Computed values

formula, symmetry, observed, functional, V/N [A^3/atom]
MnCdMgCl6, P4_2nm, -, r2SCAN+U, 23.4
Au3RhMg4, P4/mmm, -, r2SCAN, 16.8
Al2GaAg5, Pbam, -, r2SCAN, 16.5
LiB(OH)4, Pbca, "volume = 7.76 Å³/atom (120 K, diffraction)", r2SCAN, 7.6